{"compound": "tetragonal perovskite KCrF3", "method": "r²SCAN+U", "largest atom-resolved magnetic moment [μ_B]": 3.10, "magnetization [T]": 0.00, "experiment": "KCrF3 (monoclinic perovskite (I112/m), C2/m): ordered moment = 3.34 μB (for Cr, 10 K, neutron powder diffraction)"}
{"compound": "BaSrTiO4", "space_group": "C2/m", "method": "r2SCAN meta-GGA", "computed band gap [eV]": 4.28}